Computed values

Formula & Symmetry & System & experimental value & Method & Cell volume per atom [A^3/atom] \\
\hline
cobalt disilicide (CoSi2) & #140 & - & CoSi2 (Fm-3m): volume 12.87 Å³/atom (diffraction) & PBEsol & 12 \\
LaGdCo6B4 & P6/mmm & - & - & LDA+U & 11 \\
Ti3PtB4 & #47 & - & - & r²SCAN & 10 \\
Sc2Cu2Zn & #71 & - & - & PBEsol & 16 \\
PbSi5C4Ge2 & #156 & - & - & r²SCAN & 15 \\
MgVI4 & #166 & - & - & r2SCAN+D3(BJ) & 33 \\
BaAu2O2 & #141 & - & - & PBEsol & 19 \\
ordered Ge0.125Si0.875 & #115 & -4.5% uniaxial strain along [001] & - & r2SCAN+rVV10 & 20 \\